tetragonal Mo1 N1 O2 Sr1 (P4/mmm); DFT (r2SCAN); cell parameter a: 3.983 angstrom; unit-cell edge length c: 3.945 angstrom; mass density: 6.092 g/cc; mean nearest-neighbour distance: 2.146 angstrom
CdAl2SnO6 (P-3m1), +2% biaxial strain in the (0001) plane; r²SCAN+D3(BJ); cell parameter a: 3.219 angstrom; mass density: 5.624 g/cc; mean nearest-neighbour distance: 1.914 angstrom; shortest Al–X distance (X in the first shell): 1.697 angstrom; longest Al bond length in the first coordination shell: 1.908 angstrom
orthorhombic Fe5 Ni6 Pt1 (Immm); DFT-PBEsol; cell parameter a: 3.528 angstrom; length of lattice vector b: 7.157 angstrom; unit-cell edge length c: 10.63 angstrom; mass density: 10.22 g/cc; mean nearest-neighbour distance: 2.461 angstrom
monoclinic ordered Mg0.25Hg0.25Zn0.5Te0.25Se0.75 (Cm), ε_biax = +1.5% in the (001) plane; hybrid DFT (HSE06); cell parameter a: 8.523 angstrom; length of lattice vector b: 8.580 angstrom; unit-cell edge length c: 7.304 angstrom; mass density: 5.509 g/cc; mean nearest-neighbour distance: 2.551 angstrom; shortest Mg–X distance (X in the first shell): 2.574 angstrom
tetragonal Mn2 Zn3 Zr1 (P4/mmm); DFT-PBEsol; cell parameter a: 3.049 angstrom; unit-cell edge length c: 9.464 angstrom; mass density: 7.496 g/cc; mean nearest-neighbour distance: 2.628 angstrom
rhombohedral ordered Ga0.75Al0.25P0.25Sb0.75 (R3m); DFT (r2SCAN); cell parameter a: 4.237 angstrom; unit-cell edge length c: 41.42 angstrom; mass density: 4.892 g/cc; mean nearest-neighbour distance: 2.546 angstrom
monoclinic Bi1 In2 Sb1 (P21/m), ε_biax = +1.5% in the (100) plane; DFT-PBEsol; cell parameter a: 4.685 angstrom; length of lattice vector b: 4.947 angstrom; unit-cell edge length c: 9.819 angstrom; mass density: 8.179 g/cc; mean nearest-neighbour distance: 3.056 angstrom; shortest Sb–X distance (X in the first shell): 3.033 angstrom
V2Pd3 (I4/mmm), -1.5% uniaxial strain along [110]; DFT (r2SCAN); cell parameter a: 2.694 angstrom; unit-cell edge length c: 19.43 angstrom; mass density: 9.922 g/cc; mean nearest-neighbour distance: 2.648 angstrom; shortest Pd–X distance (X in the first shell): 2.636 angstrom; longest Pd bond length in the first coordination shell: 2.885 angstrom
trigonal Mg2 Sn1 Y3 (P-3m1), ε_biax = -2.4% in the (0001) plane; DFT (r2SCAN); cell parameter a: 5.193 angstrom; unit-cell edge length c: 6.591 angstrom; mass density: 4.683 g/cc; mean nearest-neighbour distance: 3.160 angstrom; shortest Y–X distance (X in the first shell): 3.142 angstrom; longest Y bond length in the first coordination shell: 3.741 angstrom
orthorhombic Pd1 Sn4 (Ccce), ε_biax = +3% in the (001) plane; DFT (r2SCAN); cell parameter a: 6.677 angstrom; length of lattice vector b: 12.02 angstrom; unit-cell edge length c: 6.176 angstrom; mass density: 7.791 g/cc; mean nearest-neighbour distance: 2.817 angstrom; shortest Sn–X distance (X in the first shell): 2.817 angstrom; vs experiment: Pd1 Sn4 (Ccce): a = 6.442, b = 11.445, c = 6.389 Å (on the paper's own axes)
CuNbMo14 (Cmmm), at 4 GPa; DFT (r2SCAN); cell parameter a: 6.277 angstrom; length of lattice vector b: 8.869 angstrom; unit-cell edge length c: 8.848 angstrom; mass density: 10.11 g/cc; mean nearest-neighbour distance: 2.692 angstrom; shortest Mo–X distance (X in the first shell): 2.680 angstrom
monoclinic C1 Cs1 N1 (Cc), at a pressure of 0.5 GPa; DFT-PBEsol; cell parameter a: 8.141 angstrom; length of lattice vector b: 4.742 angstrom; unit-cell edge length c: 9.570 angstrom; mass density: 2.996 g/cc; mean nearest-neighbour distance: 1.826 angstrom; mean Cs-site bond distance (CN = 8): 3.358 angstrom; vs experiment: C1 Cs1 N1 (cubic, Pm-3m) at ambient pressure: density = 3.34 g/cm³ (298 K)
tetragonal perovskite SrSnO3; hybrid DFT (HSE06); cell parameter a: 5.676 angstrom; unit-cell edge length c: 8.217 angstrom; mass density: 6.382 g/cc; mean nearest-neighbour distance: 2.160 angstrom; vs experiment: SrSnO3 (orthorhombic, Pnma): density = 6.56 g/cm³ (powder, X-ray density)
orthorhombic Co2 Ni1 O4 Si1 (Fmm2); hybrid DFT (HSE06); cell parameter a: 6.308 angstrom; length of lattice vector b: 6.293 angstrom; unit-cell edge length c: 8.982 angstrom; mass density: 5.004 g/cc; mean nearest-neighbour distance: 1.762 angstrom
orthorhombic Ru1 Si1 Ti1 (Pnma), ε_[010] = +1%, uniaxial; DFT (r2SCAN); cell parameter a: 6.121 angstrom; length of lattice vector b: 4.018 angstrom; unit-cell edge length c: 7.061 angstrom; mass density: 6.771 g/cc; mean nearest-neighbour distance: 2.489 angstrom; shortest Ru–X distance (X in the first shell): 2.382 angstrom
rhombohedral Bi1 Cr1 S2 (R-3m); DFT (r2SCAN); cell parameter a: 3.519 angstrom; unit-cell edge length c: 24.51 angstrom; mass density: 6.163 g/cc; mean nearest-neighbour distance: 2.502 angstrom
monoclinic Ni1 Pt1 Ta1 (C2/m), ε_biax = +2% in the (001) plane; DFT (r2SCAN); cell parameter a: 4.789 angstrom; length of lattice vector b: 8.407 angstrom; unit-cell edge length c: 8.998 angstrom; mass density: 15.94 g/cc; mean nearest-neighbour distance: 2.571 angstrom; shortest Ta–X distance (X in the first shell): 2.495 angstrom
SrN (C2/m); DFT (r2SCAN); cell parameter a: 13.58 angstrom; length of lattice vector b: 3.773 angstrom; unit-cell edge length c: 6.738 angstrom; mass density: 3.923 g/cc; mean nearest-neighbour distance: 2.235 angstrom; lattice parameter β (conventional cell): 94.77 °; vs experiment: a = 13.46, b = 3.81, c = 6.723 Å (diffraction, on the paper's own axes)
rhombohedral S9 Sb8 (R-3m); r²SCAN+D3(BJ); cell parameter a: 3.926 angstrom; unit-cell edge length c: 96.11 angstrom; mass density: 4.903 g/cc; mean nearest-neighbour distance: 2.723 angstrom; shortest S–X distance (X in the first shell): 2.658 angstrom; longest S bond length in the first coordination shell: 2.893 angstrom
trigonal In3 S1 Se2 (P3m1), at a pressure of 1.5 GPa; HSE06+D3; cell parameter a: 3.936 angstrom; unit-cell edge length c: 24.44 angstrom; mass density: 5.414 g/cc; mean nearest-neighbour distance: 2.583 angstrom; shortest In–X distance (X in the first shell): 2.524 angstrom; longest In bond length in the first coordination shell: 2.769 angstrom
triclinic C8H7ClO2Ru (P-1), ε_biax = +1% in the (001) plane; r²SCAN+D3(BJ); cell parameter a: 6.804 angstrom; length of lattice vector b: 7.642 angstrom; unit-cell edge length c: 9.372 angstrom; mass density: 2.029 g/cc; mean nearest-neighbour distance: 1.225 angstrom; shortest Ru–X distance (X in the first shell): 1.861 angstrom
Sr3CaAg8 (C2), at 1 GPa; DFT (r2SCAN); cell parameter a: 8.907 angstrom; length of lattice vector b: 8.172 angstrom; unit-cell edge length c: 8.925 angstrom; mass density: 6.599 g/cc; mean nearest-neighbour distance: 2.929 angstrom; shortest Ag–X distance (X in the first shell): 2.753 angstrom
tetragonal P2 Sc1 Zr1 (P4/mmm); DFT (r2SCAN); cell parameter a: 3.752 angstrom; unit-cell edge length c: 5.284 angstrom; mass density: 4.422 g/cc; mean nearest-neighbour distance: 2.642 angstrom
tetragonal As3 Au1 Ca2 Cu4 (P-4m2), ε_biax = +2.4% in the (001) plane; DFT (r2SCAN); cell parameter a: 4.246 angstrom; unit-cell edge length c: 10.05 angstrom; mass density: 6.930 g/cc; mean nearest-neighbour distance: 2.577 angstrom; shortest Cu–X distance (X in the first shell): 2.327 angstrom; longest Cu bond length in the first coordination shell: 2.523 angstrom